Crystal  Space group  System  observed  Method  Remark  Result
ordered MoIn₀.₅Ga₀.₅O₄  Imm2  under 2.5 GPa pressure  -  PBEsol  -  average volume per atom 11.2 Å³ per atom
TiMgO₃  P4mm  keeping the MgHfO₃ lattice  -  r2SCAN  -  average nearest-neighbor distance ⟨dNN⟩ 1.907 angstrom; ⟨dNN⟩ (Ti site, 5-fold coordination) 1.968 angstrom
Al₅FeHf  P4/mmm  under 2.5 GPa pressure  -  PBEsol  -  theoretical VBM–CBM gap 0.00 eV
Fe₂Ta₂LaSr₃O₁₂  P1  magnetic ordering: ferromagnetic  -  HSE06  -  theoretical VBM–CBM gap 0.00 eV
Pb4HfZr3S12  Pm  -  -  HSE06  -  ρ 5.604 g cm⁻³; average nearest-neighbor distance ⟨dNN⟩ 2.570 angstrom; lattice parameter a 9.269 angstrom; unit-cell edge length b 3.777 angstrom; cell length c 14.10 angstrom; cell angle beta (conventional cell) 90.09 deg
Mn₂NiCo  P6̄m2  keeping the CoNiPt₂ lattice  -  PBEsol  doubtful: two programs disagree under PBEsol  electronic DOS in a window of about ±0.2 eV centered on the Fermi energy 1.290 states/eV per atom; near-EF spin polarization -50.22 %; maximum local spin moment 3.420 μB
Sr3NiN2O  P4/mmm  -0.75% biaxial strain in the (001) plane  -  r2SCAN  -  harmonic mean of the directional hole effective masses 0.963 m_e; maximum local spin moment 1.061 μB; E_strained − E_unstrained 1.247 meV atom⁻¹; average of the two in-plane principal stresses (tension taken as positive) -1.333 GPa
BaCa2Sn  Cmcm  +0.8% biaxial strain in the (001) plane  -  AM05  -  electronic DOS in a window of about ±0.2 eV centered on the Fermi energy 0.565 states/eV per atom; E_strained − E_unstrained 0.481 meV atom⁻¹; average of the two in-plane principal stresses (tension taken as positive) 0.311 GPa
Cr₂CoSe₄  C2/m  under biaxial strain of +3% in the (001) plane  -  HSE06  -  electronic DOS in a window of about ±0.2 eV centered on the Fermi energy 0.213 states/eV per atom; near-EF spin polarization 79.62 %; maximum local spin moment 3.160 μB
NiRuMoW  Pmm2  -  -  LDA  -  electronic DOS in a window of about ±0.2 eV centered on the Fermi energy 0.962 states/eV per atom; average vF 3.447 10⁵ m/s
FeCo₃  P6₃/mmc  -  -  PBEsol  -  enthalpy of formation 0.05 eV per atom
InLuSr₂Te₄  P2/m  -  -  mBEEF  -  CBM effective mass 0.44 m_e
ZrTe3  P4/nmm  -  -  MACE-MPA-0 (machine-learned potential)  -  lowest zone-center optical phonon frequency (negative if imaginary) 16.08 cm-1
Re3MoS4Te4  R3m  -  -  MACE-MPA-0 (machine-learned potential)  -  compression modulus 90 GPa
1T-NbS₂  -  under 1.5 GPa pressure  -  LDA  -  average volume per atom 17.4 Å³ per atom
Cs2NaTiCl6  Fm-3m  -  -  r2SCAN  -  near-EF spin polarization 100 %; maximum local spin moment 0.885 μB
Nb₂Mg₄O₉  P6₃/m  -  Nb2Mg4O9 (P-3c1): volume = 10.79 Å³/atom (diffraction)  HSE06  -  average volume per atom 11.0 Å³ per atom
Ta₃BC₃  Imm2  -  -  BEEF-vdW  -  enthalpy of formation -0.14 eV per atom
TiYF₆  Fm3̄m  -  -  PBEsol  -  net magnetization 0.12 μB per atom
InNi₅P  P4/mmm  -  -  HSE12s+SOC  -  theoretical VBM–CBM gap 0.00 eV
Ca4NiPd3Zn2  C2  -  -  r2SCAN+rVV10  -  average volume per atom 20.4 Å³ per atom
ZnSiP₂  Pna2₁  -1.5% uniaxial strain parallel to [100]  unstrained ZnSiP2 (I-42d): smallest direct gap = 3.03 eV (80 K, thermoreflection)  r2SCAN  -  theoretical smallest valence-to-conduction band gap at the same k-point 1.544 eV
scheelite-type ScVO4  I41/a  -0.5% biaxial strain in the (001) plane  unstrained ScVO4 (I41/amd): optical gap = 3.49 eV (77 K, lowest band of the luminescence excitation spectrum)  r2SCAN  -  theoretical smallest valence-to-conduction band gap at the same k-point 2.738 eV
RuHf₅  P4/mmm  keeping the Nb₅Ru lattice  -  BEEF-vdW  -  electronic DOS in a window of about ±0.2 eV centered on the Fermi energy 1.256 states/eV per atom